Simulation summary

PtAl₂ (platinum dialuminide) in #123 by DFT-PBE (remark: without LO-TO splitting) → highest optical phonon frequency at Γ 323 cm^-1
LaOCl in P4/nmm by DFT-PBEsol (remark: without LO-TO splitting) → highest optical phonon frequency at Γ 461 cm^-1
rock-salt TiN in Fm-3m, +3% biaxial strain in the (001) plane by DFT-r2SCAN (remark: without LO-TO splitting) → highest optical phonon frequency at Γ 546 cm^-1
TaNb2PO10 in P-4 by PET-OMat-S+D3(BJ) (machine-learned potential) (remark: without LO-TO splitting) → highest optical phonon frequency at Γ 1016 cm^-1
ZnGeN2 in R3m, +2% uniaxial strain along [0001], other dimensions held by PET-OMAD-S+D3(BJ) (machine-learned potential) (remark: without LO-TO splitting) → highest optical phonon frequency at Γ 759 cm^-1 [experiment: unstrained ZnGeN2 (Pna21): highest zone-centre phonon 785.9 cm⁻¹ (single crystal, polarized micro-Raman)]
alpha-quartz SiO2 in P3221, -1% biaxial strain in the (0001) plane by PET-OMAD-S (machine-learned potential) (remark: without LO-TO splitting) → highest optical phonon frequency at Γ 1123 cm^-1 [experiment: unstrained SiO2 (P3221): highest zone-centre phonon 1157 cm⁻¹ (1.5 K, infrared reflectivity fit)]
Sn₂GeSiO₈ in #82 by MACE-MPA-0 (machine-learned potential) (remark: without LO-TO splitting) → highest optical phonon frequency at Γ 822 cm^-1
SnSi₂Ge₃ in #156 by PET-OMAD-S (machine-learned potential) (remark: without LO-TO splitting) → highest optical phonon frequency at Γ 374 cm^-1
GaBPAs in #160 by PET-MAD-S 1.6 (machine-learned potential) (remark: without LO-TO splitting) → highest optical phonon frequency at Γ 664 cm^-1
B2 YRh in Pm-3m, at 8 GPa by DFT (LDA) (remark: without LO-TO splitting) → highest optical phonon frequency at Γ 166 cm^-1
SnGe₂SeTe₂ in #164 by PET-OMat-S (machine-learned potential) (remark: without LO-TO splitting) → highest optical phonon frequency at Γ 153 cm^-1
Ge3Si3N8 in R3 by PET-OMat-S (machine-learned potential) (remark: without LO-TO splitting) → highest optical phonon frequency at Γ 880 cm^-1